When AlGa$_2$PSb$_2$ (P1, triclinic) is calculated with HSE12s, the computed widest gap near the Fermi level is 0.932 eV and the computed gap between filled and empty levels is 0.932 eV.
Experimentally, SnO2 (Pbcn) has a band gap of 3.74 eV (film, optical transmission). When a substitutional Mn impurity at the Sn site (MnSn) in columbite-type stannic oxide (25% Mn) is calculated with DD-RSH-CAM, the computed widest gap near the Fermi level is 4.572 eV, the computed gap between filled and empty levels is 4.572 eV, the net spin moment of the cell is 3 μB and the largest spin moment on one atom is 3.028 μB.
When CdTe$_6$Zn$_5$ (R3, rhombohedral) is calculated with PBEsol, the computed widest gap near the Fermi level is 1.103 eV and the computed gap between filled and empty levels is 1.103 eV.
When monoclinic ordered Rb₁.₅K₀.₅ZnSn (Pm) is calculated with TPSSh, the computed widest gap near the Fermi level is 0.922 eV and the computed gap between filled and empty levels is 0.922 eV.
When AlGaMnO$_4$ (Cmcm, orthorhombic) is calculated with B1WC (remark: not the ground state), the computed widest gap near the Fermi level is 2.113 eV, the computed gap between filled and empty levels is 2.113 eV and the largest spin moment on one atom is 4.569 μB.
When a substitutional Se impurity at the O site (SeO) in La$_2$OS$_2$ (Ibam, orthorhombic) (1 in 6) is calculated with PBEsol, the computed widest gap near the Fermi level is 0.431 eV and the computed gap between filled and empty levels is 0.431 eV.
When a neutral Te-site vacancy (VTe) (site 6 of 6) in CdSTe$_3$Zn$_3$ (Pm, monoclinic) (32-atom cell) is calculated with HSE06, the computed widest gap near the Fermi level is 1.753 eV and the computed gap between filled and empty levels is 1.753 eV.
Experiment gives GaP (F-43m) a band gap of 2.24 eV (300 K). We ran HSE06 on GaP (gallium(III) phosphide) and found that its computed widest gap near the Fermi level is 2.345 eV and its computed gap between filled and empty levels is 2.345 eV.
When a substitutional Cl impurity at the S site (ClS) in AsCuLi$_2$S$_4$ (I-42m, tetragonal) (1 in 20) is calculated with r²SCANh, the computed widest gap near the Fermi level is 0.846 eV, the computed gap between filled and empty levels is 0.846 eV, the net spin moment of the cell is 1 μB and the largest spin moment on one atom is 0.163 μB.
In the lab, undoped InGaP2 (alloy, F-43m) shows a band gap of 1.9 eV (295 K). We ran PBEsol on Ru substituting for Ga (site 1 of 2) in InGaP2 (P1) (1 in 8) and found that its computed widest gap near the Fermi level is 0.220 eV and its computed gap between filled and empty levels is 0.000 eV.
We ran r²SCAN on P substituting for O in AlNbO4 (F-43m) (1 in 16) and found that its computed widest gap near the Fermi level is 1.865 eV and its computed gap between filled and empty levels is 1.562 eV.
We ran HSE06 on Cs3LaI6 (P42/m) and found that its computed widest gap near the Fermi level is 4.350 eV and its computed gap between filled and empty levels is 4.350 eV.